{"compound": "La4SSe5", "space_group": "Immm, #71", "method": "r²SCAN", "m_e* [m_e]": 0.49}
{"compound": "BiTaO4", "space_group": "Pnc2, #30", "system": "point defect Sn_Bi, 1 in 4", "method": "r²SCAN", "energy of substitution [eV]": 0.42}
{"compound": "Ti3Ru2Sn3", "space_group": "P-62m", "method": "GGA-PBEsol", "volume [Å3/atom]": 17.4}
{"compound": "CuInTe2", "space_group": "Pmn2_1, #31", "system": "(100) slab, 4.4 Å film", "method": "DFT-LDA", "EA [eV]": 4.22}
{"compound": "Ti2O3", "system": "(11-20)-cut slab, about 8 Å thick, with Se for the outermost O", "method": "HSE", "density of states N(E) averaged over approximately E_F ± 0.2 eV [states/eV per atom]": 0.373}
{"compound": "LaPdSi", "space_group": "P6_3/mmc, #194", "system": "(11-20) slab, 6.3 Å film", "method": "HSE", "electron work function [eV]": 3.45}
{"compound": "K3CrH6", "space_group": "Fm-3m, #225", "method": "EV93", "maximum local spin moment [Bohr magnetons]": 2.890}
{"compound": "Ta4ZnGaC2", "space_group": "P-6m2, #187", "method": "r²SCAN+SOC", "calculated bandgap [eV]": 0.00}
{"compound": "CdZn5S6", "space_group": "Cm", "system": "neutral Zn-on-Cd antisite, 48-atom cell, from the pure elements", "method": "GGA-PBEsol", "defect formation enthalpy ΔH_f [eV]": -0.46}
{"compound": "Cr3GaC", "space_group": "Cmcm, #63", "method": "GGA-PBEsol", "transverse sound velocity v_t of the polycrystalline aggregate [km s⁻¹]": 3.809, "θ_D from elastic constants [K]": 569.9}
{"compound": "C54 TiSi2", "space_group": "Fddd, #70", "system": "(110) slab, 8.2 Å film", "method": "optB88-vdW", "density of states N(E) averaged over approximately E_F ± 0.2 eV [states/eV per atom]": 0.580}
{"compound": "trirutile Ta2VO6", "system": "point defect Ga_V, 1 in 4", "method": "HSE", "remark": "not the ground state; doubtful: it includes the strain energy of another functional's geometry", "energy of substitution [eV]": 3.62}
{"compound": "TaPt7", "space_group": "C2/m, #12", "system": "neutral point defect O_i, 32-atom cell, Ta-rich", "method": "TM", "remark": "doubtful: it includes the strain energy of another functional's geometry", "defect formation enthalpy ΔH_f [eV]": 1.39}
{"compound": "Mn2Ir9Rh", "space_group": "P4/mmm", "system": "Au substituting for Rh, 1 in 4", "method": "MGGAC", "remark": "doubtful", "density of states N(E) averaged over approximately E_F ± 0.4 eV [states/eV per atom]": 1.010, "spin polarization P close to the Fermi level [%]": 30.29, "total magnetization of the cell [Bohr magnetons]": 20.05, "maximum local spin moment [Bohr magnetons]": 3.587}
{"compound": "YZr2Ga9", "space_group": "P4/mmm", "system": "neutral C interstitial, 24-atom cell, from the pure elements", "method": "GGA-PBEsol", "defect formation enthalpy ΔH_f [eV]": 2.04}
{"compound": "Co2Ga3", "space_group": "P-3m1, #164", "method": "GGA-PBEsol", "bulk elastic modulus [GPa]": 157}
{"compound": "Fe2Co2Pd4AsP3", "space_group": "Fmm2, #42", "method": "AM05", "remark": "doubtful: it includes the strain energy of another functional's geometry", "formation energy [eV/atom]": -0.59}
{"compound": "MnIr2Al4", "space_group": "R-3m, #166", "system": "(0001) slab, 6.7 Å film", "method": "HSE", "remark": "doubtful", "magnetic moment per atom [μB per atom]": 0.55}
{"compound": "CsAgBr2", "system": "(100)-cut slab, about 10 Å thick, with Li for the outermost Ag", "method": "r²SCAN", "EA [eV]": 2.08}
{"compound": "SrZn3", "space_group": "Pmmn, #59", "method": "r²SCAN", "lattice parameter along the a axis [angstrom]": 4.284, "b-axis lattice constant [angstrom]": 6.918, "c [angstrom]": 6.019}
{"compound": "pyrochlore Gd2Sn2O7", "system": "vanadium atom occupying a Sn lattice site, 1 in 8", "method": "HSE", "remark": "doubtful", "calculated widest DOS gap near the Fermi level E_F [eV]": 3.265, "measured": "undoped Gd2Sn2O7 (Fd-3m): band gap 4.9 eV (experimental value quoted from Pei et al.)"}
{"compound": "Ba2CdSb2", "space_group": "Cmc2_1, #36", "method": "r²SCAN", "volume [Å3/atom]": 38.5}
{"compound": "Ag2HgSnS3Te", "space_group": "Cm, #8", "system": "(010) slab, 16.3 Å film", "method": "DFT-LDA", "EA [eV]": 5.47}
{"compound": "HfZr2Ag", "system": "(110)-cut slab, about 9 Å thick", "method": "HISS", "calculated bandgap [eV]": 0.00}